Calculated properties

tetragonal Cu₂SiSe₄ (space group #121), +1.6% biaxial strain in the (110) plane; SevenNet-0 (machine-learned potential); average volume per atom 23.2 Å³ per atom
orthorhombic Pt₃Ni₂GeSi₄ (space group #38); PBEsol; average volume per atom 14.4 Å³ per atom
NiTa2Se6 (space group C2/m), at 1 GPa; HSE06; computed E_gap 0.00 eV
HfGeO4 (space group Cmmm); PBEsol; average volume per atom 10.9 Å³ per atom; vs experiment: HfGeO4 (I41/a): volume = 10.34 Å³/atom (diffraction)
cubic molybdenum phosphide MoP₂ (space group #205); vdW-DF-cx; average volume per atom 17.6 Å³ per atom
monoclinic silver hafnium niobium carbide AgHfNbC (space group #10); MACE-MPA-0 (machine-learned potential); incompressibility 119 GPa
monoclinic potassium silver gold arsenide K₃Ag₂AuAs₂ (space group #12), -2.4% biaxial strain in the (001) plane; HSEsol; computed lowest direct band-gap energy E_dir 1.313 eV
hexagonal CoNi₅ intermetallic (space group #189); r2SCAN; magnetic moment per atom 0.92 μ_B/atom